Computed values

Calculations on SiAsS (P-1) with HSE06+D3 yield a lattice parameter along the a axis of 4.407 Å, a unit-cell edge length b of 5.834 Å, a cell parameter along the c axis of 6.252 Å, a density of 3.126 g/cm^3, a mean nearest-neighbour (NN) spacing of 2.226 Å and a d_min(As–first shell) of 2.388 Å. Calculations on rhombohedral gallium aluminum nitride GaAlN2 (No. 160) with DFT (LDA) yield a cell volume per atom of 10.9 A^3/atom. With DFT-PBEsol, we obtain for orthorhombic cesium copper sulfide CsCuS (No. 63) a low-frequency dielectric constant of 8.2. Calculations on tetragonal Ni2AuSn intermetallic (No. 139) with DFT-HSE06 yield a calculated VBM–CBM gap of 0.00 eV. Calculations on V2Fe (P-3m1) (at 5 GPa) with DFT-r2SCAN yield an average DOS within approximately ±0.2 eV of the Fermi level of 0.440 states/eV per atom. Calculations on trigonal gallium aluminum selenide Ga7AlSe8 (No. 156) with HSE06+D3(BJ) yield a cell volume per atom of 23.6 A^3/atom. Calculations on tetragonal silver indium oxide Ag2InO4 (No. 88) with SevenNet-0 (machine-learned potential) yield an E_form of -0.59 eV per atom. Calculations on rhombohedral zirconium niobium nitride ZrNb2N3 (No. 155) with DFT-PBEsol yield a basal-plane resistivity due to electron-phonon scattering at 300 K of 51.42 micro-ohm cm, a phonon-limited resistivity along the c axis at 300 K of 17.82 micro-ohm cm, a λ_e-ph of 0.363 and a 300 K electron mean free path of 5.812 nm. Calculations on BaZrCu (P4/nmm) with DFT-r2SCAN (remark: doubtful: two programs disagree under PBEsol) yield a cell parameter along the c axis of 7.365 Å. With r2SCANh, we obtain for tetragonal ClO3ScSr2 (No. 129) (uniaxial [110] strain of +3%) a calculated VBM–CBM gap of 5.38 eV. Calculations on BaMg6Al2 (P4/mmm) with DFT-r2SCAN yield an average DOS within approximately ±0.2 eV of the Fermi level of 0.374 states/eV per atom. With MACE-MPA-0 (machine-learned potential), we obtain for monoclinic trilithium tantalate (No. 12) (under biaxial strain of +1% in the (001) plane) a cell volume per atom of 9.8 A^3/atom. As measured, unstrained Li3TaO4 (C2/c) has a volume of 9.39 Å³/atom (diffraction). Calculations on monoclinic calcium thallium iodide CaTl2I4 (No. 12) (uniaxial [010] strain of -3.6%) with AM05 yield a calculated minimum vertical band gap of 2.864 eV. Calculations on orthorhombic CaYPtGa intermetallic (No. 38) with DFT-HSE06 yield a polycrystalline transverse sound velocity of 1.865 km s⁻¹ and an elastic Debye temperature θ_D of 216.1 K. With DFT-r2SCAN, we obtain for trigonal scandium oxysulphide (No. 164) (+3% (0001) biaxial strain, out-of-plane dimension fixed) an E_strained − E_unstrained of 23.63 meV/atom and an average in-plane normal stress (+ tensile, − compressive) of 8.858 GPa. With HSE12, we obtain for tetragonal Ba2Cl2FH (No. 115) a lowest optical-branch frequency at the BZ center (negative for an imaginary mode) of 80.66 1/cm. Calculations on orthorhombic AsGaInSb (No. 31) with r2SCAN+rVV10+SOC (remark: doubtful: it includes the strain energy of another functional's geometry) yield an E_form of -0.25 eV per atom. Calculations on Sb2SeSTe (Cc) with vdW-DF3-opt1 yield an E_form of -0.16 eV per atom. Calculations on hexagonal zirconium nickel arsenide ZrNiAs (No. 194) with DFT-HSE06 yield a calculated VBM–CBM gap of 0.00 eV. Calculations on orthorhombic indium gallium aluminum antimonide In2GaAlSb4 (No. 38) with DFT-PBEsol yield a Hill shear modulus of 23.92 GPa, a Young's modulus (Voigt–Reuss–Hill average) of 61.35 GPa, a Poisson's ratio from the Hill-averaged bulk and shear moduli of 0.282, a H_V (empirical estimate) of 3.613 GPa, a speed of sound (longitudinal, polycrystalline) of 3.844 km s⁻¹ and a polycrystalline transverse sound velocity of 2.118 km s⁻¹. Calculations on Sc2MoAl3 (R-3m) with DFT-PBEsol yield an average DOS within approximately ±0.4 eV of the Fermi level of 0.745 states/eV per atom, a Hill shear modulus of 68.97 GPa, a Young's modulus (Voigt–Reuss–Hill average) of 171.5 GPa, an elastic stiffness constant C11 of 187.9 GPa, an elastic stiffness constant C12 of 60.69 GPa and an elastic stiffness constant C13 of 70.73 GPa. Calculations on CuPdAs (F-43m) with DFT-r2SCAN yield an E_form of -0.12 eV per atom. With DFT-r2SCAN, we obtain for hexagonal MoCu2Al intermetallic (No. 194) a cell volume per atom of 13.7 A^3/atom. Calculations on tetragonal hafnium titanium niobium nitride HfTiNbN3 (No. 107) (external pressure of 3 GPa) with DFT-HSE06 yield a cell volume per atom of 10.5 A^3/atom.